Calculated properties

Compound & Symmetry & System & Theory & Remark & Volume [Å³ per atom] & measured \\
\hline
InAl5As6 & P3m1 & - & rev-vdW-DF2 & - & 24.4 & - \\
Ta3Si5 & P4/mmm & - & PET-OMat-S (machine-learned potential) & - & 15.3 & - \\
tetragonal CHf$_{2}$O$_{2}$ & I4/mmm & - & PBE+D3(BJ) & - & 15.3 & - \\
trigonal Al$_{10}$TaW & P312 & uniaxial strain ∥ [11$\bar{2}$0]: +2.4% & EAM (force field) & - & 17.0 & - \\
orthorhombic BrCrS & Pmmn & uniaxial strain ∥ [001]: +0.8% & rev-vdW-DF2 & - & 22.2 & - \\
rhombohedral Ag$_{2}$Cu$_{3}$In$_{2}$Ni & R3m & at p = 3 GPa & PET-OMAD-S (machine-learned potential) & - & 14.5 & - \\
orthorhombic perovskite KNbO$_{3}$ & - & uniaxial strain ∥ [100]: +1% & DFT (LDA) & - & 12.5 & unstrained KNbO3 (Amm2): volume = 12.94 Å³/atom (diffraction) \\
trigonal O$_{3}$SnZn$_{2}$ & P3m1 & - & DFT-PBE & - & 14.5 & - \\
trigonal Co$_{7}$Fe$_{2}$Ni & P3m1 & - & DFT-PBE & - & 11.0 & - \\
hexagonal K$_{5}$NaS$_{3}$ & P$\bar{6}$2m & - & SevenNet-0 (machine-learned potential) & - & 33.9 & - \\
orthorhombic CFePd$_{3}$Tm & Pnma & - & DFT-PBE & - & 15.0 & - \\
Cs3CoBr5 & I4/mcm & spins alternating (101) planes & DFT-PBE & - & 41.5 & Cs3CoBr5 (I4/mcm): volume = 37.39 Å³/atom (diffraction) \\
ZrTa3Si4 & Cmc21 & - & DFT-PBEsol & - & 15.6 & - \\
MnZn3 & P4/mmm & - & DFT-PBEsol & - & 13.0 & MnZn3 (Pm-3m): volume = 14.38 Å³/atom (diffraction) \\
rhombohedral As$_{2}$B$_{4}$PSb & R3m & - & vdW-DF-cx & - & 14.6 & - \\
hexagonal MoSSe & P6$_{3}$mc & +1.6% equibiaxial strain in (0001) & MACE-MPA-0+D3(BJ) (machine-learned potential) & - & 19.3 & - \\
ZrHf3Si4 & Pmm2 & at 12 GPa & MACE-MPA-0 (machine-learned potential) & - & 16.2 & - \\
orthorhombic FeGdPt & Imma & +1.2% equibiaxial strain in (001) & DFT-PBE & - & 18.1 & - \\
HfTi5N6 & P2/m & - & DFT-PBEsol & - & 9.7 & - \\
tetragonal BiO$_{6}$Pb$_{2}$V & P4/mmm & - & MACE-MPA-0 (machine-learned potential) & not the ground state & 14.8 & BiO6Pb2V (Pc): volume = 16.36 Å³/atom (diffraction) \\
orthorhombic Al$_{2}$H$_{8}$KTl & Cmmm & - & RPBE & doubtful & 12.9 & - \\
orthorhombic BCMnTb & Pnma & - & DFT-PBE & - & 12.2 & - \\
trigonal Se$_{4}$SnZr & P$\bar{3}$m1 & - & DFT (LDA) & - & 24.1 & - \\
hexagonal Nb$_{3}$Sn & P6$_{3}$/mmc & - & DFT-PBE & - & 19.4 & Nb3Sn (Pm-3n): volume = 18.64 Å³/atom (diffraction) \\
HfMo2CN2 & P-3m1 & - & MACE-MPA-0 (machine-learned potential) & - & 11.0 & - \\
tetragonal HfO$_{4}$Sn & P$\bar{4}$m2 & - & DFT-PBE & - & 11.7 & - \\
tetragonal Au$_{3}$Co$_{2}$Fe$_{2}$ & I4mm & - & PET-OMat-S (machine-learned potential) & - & 14.4 & - \\
tetragonal Al$_{4}$Co$_{2}$IrNi & P4/mmm & - & PET-OMat-S (machine-learned potential) & - & 12.3 & - \\
NaScMn$_{4}$As$_{4}$ (sodium scandium manganese arsenide) & C2/m & +1% (010) biaxial strain & MACE-MPA-0 (machine-learned potential) & - & 16.7 & - \\
rhombohedral B$_{3}$InP$_{4}$ & R3m & at p = 3 GPa & BLYP & - & 15.7 & - \\
orthorhombic GeSiTaTi & Pmmm & - & rev-vdW-DF2 & - & 15.9 & - \\
rhombohedral ordered Ta$_{0.5}$Nb$_{0.5}$C & R$\bar{3}$m & - & DFT-PBEsol & - & 11.0 & - \\